First-principles data

formula	space group	system	functional	remark	result	observed
Co2Mn(010) surface	#63	12.7 Å film	DFT (PBEsol)	-	calculated band gap 0.0 eV	-
ordered SrS0.2Se0.8(100) surface	#139	8.7 Å film	DFT (LDA)	-	calculated minimum vertical band gap 1.800 eV	-
ilmenite-type zinc metatitanate	-	point defect In_Zn, 1 in 8	PBEsol+SOC	-	calculated largest eigenvalue gap in the neighborhood of the Fermi level 2.953 eV; calculated HOMO-LUMO gap 0.000 eV	undoped ZnTiO3 (R-3): band gap = 3.06 eV
Cu2InSn	Pmc21	-	DFT (r2SCAN)	-	formation energy per atom 0.1 eV per atom	-
Sb2SSeI2	#6	neutral point defect S_I (3-fold site), 24-atom cell	rVV10	-	average displacement of first-nearest-neighbor atoms away from the defect site -0.230 Å; maximum change in position of a host atom 0.304 Å	-
CuCaO2	#123	point defect Te_Cu, 1 in 8	DFT (r2SCAN)	doubtful	substitution energy E_sub 1.1 eV	-
NiRhP(10-10) surface	#189	5.1 Å film	DFT (r2SCAN)	-	mean nearest-neighbor separation 2.255 Å; geometric slab thickness excluding atomic radii 3.666 Å; minimum interatomic distance 2.220 Å	-
AgCu3Pd6Sb2	#8	-	DFT (PBEsol)	-	calculated band gap 0.0 eV	-
Ba2CN2BrI	#8	neutral point defect V_I, 28-atom cell	DFT (PBEsol)	-	net spin magnetic moment per cell 1 μ_B; largest atomic spin magnetic moment 0.027 μ_B	-
Zn2AgSc4Mg(11-20) surface	#166	4.8 Å film	DFT (r2SCAN)	-	calculated band gap 0.0 eV	-
VTaB3	#63	-	hybrid DFT (HSE06)	-	DOS within ~0.2 eV of EF 0.264 states/eV per atom	-
CoMnGe(10-10) surface	#194	3.5 Å film	PET-OMat-S (machine-learned potential)	-	surface energy per unit area 1.7 J m⁻²	-
Hg2AsCl2	C2/m	neutral As vacancy (site 2 of 2), 40-atom cell	HSEsol	-	calculated HOMO-LUMO gap 0.108 eV; largest atomic spin magnetic moment 0.093 μ_B	-
Nb	Cccm	(001) surface, 21.6 Å film	DFT (PBEsol)	-	surface energy per unit area 2.0 J m⁻²	Nb (Im-3m): mean surface energy = 2.1 J/m² (high temperature, printed temperature unit doubtful)
SnAgFrCl6	#149	-	r²SCAN+SOC	doubtful	direction-averaged hole mass mh (harmonic mean) 7.315 m_0	-
Ga3In2AsSb4	#44	neutral point defect Ga_In (next to 2 As and 2 Sb), 30-atom cell, from the pure elements	rev-vdW-DF2	doubtful: it includes the strain energy of another functional's geometry	defect formation enthalpy ΔHf -0.3 eV	-
SnSi5C2Ge4	P3m1	-	BLYP	-	DOS within ~0.4 eV of EF 0.074 states/eV per atom	-
Zn7NiY2	#115	neutral point defect Ni_Zn (site 1 of 5), 30-atom cell, from the pure elements	r²SCAN+rVV10	-	defect formation enthalpy ΔHf 0.2 eV	-
PdMoTa2(110) surface	#123	9.1 Å film	EAM (force field)	-	surface energy per unit area 1.9 J m⁻²	-
ordered Cd0.8Zn0.2S	-	slab model of the (010) surface, about 10 Å thick ({110} on the underlying cubic axes), with O for the outermost S	DFT (PBEsol)	-	VBM depth below vacuum 5.5 eV	-
vanadium(IV) selenide (VSe2)	#187	2D sheet, 4 layers	r²SCAN+rVV10	-	magnetization M 0.3 μ_B/atom	-
germanium(II) selenide (GeSe)	#166	2D sheet, 2 layers	hybrid DFT (HSE06)	-	calculated minimum vertical band gap 1.294 eV; direction-averaged hole mass mh (harmonic mean) 0.249 m_0	GeSe (Pnma): smallest direct gap = 1.52 eV (nanostructure, 4 layers, diffuse reflectance)
CuCoTi2	#99	neutral point defect V_Ti (site 3 of 6), 48-atom cell	DFT (r2SCAN)	-	DOS within ~0.4 eV of EF 0.718 states/eV per atom; degree of spin polarisation around EF -18.42 %; net spin magnetic moment per cell 18.73 μ_B; largest atomic spin magnetic moment 1.831 μ_B	-
MoHfSb	#139	neutral point defect Mo_Hf, 30-atom cell, from the pure elements	DFT (r2SCAN)	-	defect formation enthalpy ΔHf 2.2 eV	-
TaVC2	-	slab model of the (100) surface, about 13 Å thick	DFT (PBEsol)	-	length of lattice vector a 3.043 Å; b lattice parameter 6.063 Å; mean nearest-neighbor separation 2.070 Å; thickness excluding van der Waals radii 10.91 Å	-
GaCl	C2/m	sheet, 3 layers	r²SCAN+D4	-	VBM depth below vacuum 4.8 eV	-
InSb5Se4Te5	-	neutral Sb-on-Se antisite (site 1 of 4) in a sheet, 30-atom cell, from the pure elements	r²SCAN+D4+SOC	doubtful: it includes the strain energy of another functional's geometry	defect formation enthalpy ΔHf 1.0 eV	-
FeIr3Ga2	P4/mmm	(101) surface, 11.4 Å film	PBEsol+DMFT	-	maximum long-time d-shell magnetic moment in the paramagnetic phase 2.824 μ_B; highest instantaneous on-site magnetic moment of the d electrons 2.989 μ_B	-
layered hexagonal MoMgN2	-	point defect Cr_Mo, 25% Cr	WC	-	calculated HOMO-LUMO gap 0.000 eV	-
AgCsCl2	-	slab model of the (001) surface, about 11 Å thick, with Cu for the outermost Ag	PBEsol+D3	-	CBM depth below vacuum 2.1 eV	-
diuranium trinitride (U2N3)	#164	(10-11) facet, 8.3 Å film	DFT (r2SCAN)	-	surface energy per unit area 1.3 J m⁻²	-
CrLa3BeS7	#173	neutral point defect V_S (site 2 of 3), 24-atom cell	r²SCAN+rVV10	not the ground state	net spin magnetic moment per cell 8 μ_B; largest atomic spin magnetic moment 3.383 μ_B	-